First-principles data

ZrVAg [P4/nmm, No. 129] by DFT (r2SCAN) → volume 18.1 Å^3/atom
Sr2Au3As [Fmmm, No. 69] by DFT (r2SCAN) → volume 25.2 Å^3/atom
Pd3Au3Ga2 [P-62m, No. 189] by DFT (r2SCAN) → volume 15.8 Å^3/atom
La2Mn3CuGe4 [P-4m2, No. 115] by DFT (r2SCAN) → volume 19.4 Å^3/atom
C12H12CuN12 [C2/c, No. 15] by r2SCAN+rVV10 → volume 9.6 Å^3/atom
CsLaMnTe3 [Cmcm, No. 63] by r2SCAN+rVV10 → volume 38.8 Å^3/atom
Ag5TeSe2 [I4/mmm, No. 139] by r2SCAN+rVV10 → volume 20.6 Å^3/atom
BaBiAlO4 [P2_1/m, No. 11] by DFT (r2SCAN) → volume 17.5 Å^3/atom
K6H2I3Br [C2/m, No. 12] by r2SCAN+rVV10 → volume 35.1 Å^3/atom
BaRh2P4 [I4/mmm, No. 139] by DFT (r2SCAN) → volume 18.9 Å^3/atom
KNa2PO3S [Cm, No. 8] by DFT (r2SCAN) → volume 16.4 Å^3/atom
La4Ru [I4_1/amd, No. 141] by DFT (r2SCAN) → volume 34.6 Å^3/atom
Li3PaU3S8 [R-3m, No. 166] by DFT (r2SCAN) → volume 23.1 Å^3/atom
K4V(CN)6 [P2_1/c, No. 14] by DFT (r2SCAN) → volume 19.2 Å^3/atom
K4MgU3N8 [R-3m, No. 166] by DFT (r2SCAN) → volume 16.3 Å^3/atom
MgZn2Br6·6H2O [Immm] by r2SCAN+rVV10 → volume 15.1 Å^3/atom
Zr2Ta4Sn3C3 [C2/c] by DFT (r2SCAN) → volume 16.3 Å^3/atom
full-Heusler Ni2TiIn by DFT (r2SCAN) → volume 13.9 Å^3/atom
Ta4GaC2P [P-6m2, No. 187] by DFT (r2SCAN) → volume 13.9 Å^3/atom
BaS2 [I4/mcm, No. 140] by r2SCAN+rVV10 → volume 27.3 Å^3/atom; vs measured: BaS2 (C2/c): volume 29.04 Å³/atom (diffraction)
Cu3Co3S8 [R-3m, No. 166] by DFT (r2SCAN) → volume 15.3 Å^3/atom
CsCl-type RuSi [Pm-3m, No. 221] by DFT (r2SCAN) → volume 12.4 Å^3/atom
K4LiPu3O8 [R-3m, No. 166] by DFT (r2SCAN) → volume 16.4 Å^3/atom
Sc2PdSi3 [Fmmm, No. 69] by DFT (r2SCAN) → volume 17.2 Å^3/atom
Ti2OF5 [P3_221, No. 154] by r2SCAN+U → volume 14.1 Å^3/atom
YbAuBi [P6_3mc, No. 186] by r2SCAN+rVV10 → volume 25.3 Å^3/atom; vs measured: YbAuBi (F-43m): volume 26.74 Å³/atom (diffraction)
YMg2Rh2 [P4/mbm, No. 127] by DFT (r2SCAN) → volume 17.9 Å^3/atom
Ag3ThI2Br6 [C2/m] by r2SCAN+rVV10 → volume 31.2 Å^3/atom
Bi2Co2O7 [Fd-3m, No. 227] by r2SCAN+U → volume 11.2 Å^3/atom
InSbTe3 [Pnma, No. 62] by r2SCAN+rVV10 → volume 34.9 Å^3/atom
Mn3Cr(PO4)6 [R3] by r2SCAN+U → volume 11.9 Å^3/atom
InWO4 [Cmmm, No. 65] by r2SCAN+U → volume 12.1 Å^3/atom